First-principles data

At the r2SCAN level, NbMo4Ni4P4 (I4/m, tetragonal) shows a mean atomic volume of 13 Å³/atom.
At the r2SCAN level, Na2ZnO2 (P2_1/c, monoclinic) shows a mean atomic volume of 13 Å³/atom.
At the r2SCAN level, LaSbS3 (Pna21) shows a mean atomic volume of 24 Å³/atom.
At the r2SCAN level, CeIrCd2 (Cmcm, orthorhombic) shows a mean atomic volume of 22 Å³/atom.
According to r2SCAN+rVV10, Mg3In2S6 (R3) has a mean atomic volume of 24 Å³/atom.
According to r2SCAN+rVV10, Sr2MgTi3O9 (P4/mmm, tetragonal) has a mean atomic volume of 12 Å³/atom.
According to r2SCANh, Ba7SrNb16O48 (Fmm2, orthorhombic) has a mean atomic volume of 14 Å³/atom.
At the r2SCAN level, Hf3ZnN (Cmcm) shows a mean atomic volume of 16 Å³/atom.
At the r2SCAN level, HfCl4 (P2/c, monoclinic) shows a mean atomic volume of 29 Å³/atom. In experiments on HfCl4 (P2/c), the volume is 27.35 Å³/atom (diffraction).
According to r2SCAN, Mn6Fe7 (R-3m) has a mean atomic volume of 13 Å³/atom.
At the r2SCAN+U level, Sr3MnTiO7 (I4mm, tetragonal) shows a mean atomic volume of 13 Å³/atom.
According to r2SCAN, ScNb2O6 (P2_1/c, monoclinic) has a mean atomic volume of 12 Å³/atom.